| Crystal | Symmetry | Theory | Cell volume per atom [A^3/atom] | lab value |
|---|---|---|---|---|
| Cr3Si | Pm-3n | DFT-PBEsol | 11.1 | volume 11.81 Å³/atom (diffraction) |
| As4Se2S | #166 | r²SCAN+D4 | 22.8 | - |
| Nb-W-Mo compound Nb8W2Mo | #12 | DFT-r2SCAN | 17.3 | - |
| cobalt distannide | #140 | DFT-r2SCAN | 18.1 | volume 18.42 Å³/atom (diffraction) |
| Th2OsSb (thorium osmium antimonide) | #11 | r²SCAN+rVV10 | 27.0 | - |
| SrW5B18 (strontium tungsten boride) | #156 | DFT-r2SCAN | 10.0 | - |
| Sr3Ge2O7 | I4/mmm | r²SCAN+rVV10 | 12.0 | - |
| SrCaGe (strontium calcium germanide) | #62 | r²SCAN+rVV10 | 30.1 | volume 30.77 Å³/atom (diffraction) |
| Sc2V3O8 (scandium vanadium oxide) | #2 | r²SCAN+U | 10.9 | - |
| Be2SnGeP4 | I-4 | r²SCAN+rVV10 | 18.5 | - |
| V3MnIr4 | Cmmm | DFT-r2SCAN | 13.7 | - |
| Ga2AlN3 (gallium aluminum nitride) | #36 | DFT-r2SCAN | 11.0 | - |
| Mn-Fe-Rh compound Mn2FeRh | #216 | DFT-r2SCAN | 13.6 | - |
| Ba3P6O6N8 | #147 | r²SCAN+rVV10 | 12.9 | volume 13.03 Å³/atom (297 K, diffraction) |
| Nb2Te (niobium telluride) | #12 | DFT-r2SCAN | 20.9 | - |
| tetragonal zirconium oxide sulfide | #129 | DFT-HSE06 | 13.6 | ZrOS (P213): volume 15.40 Å³/atom (diffraction) |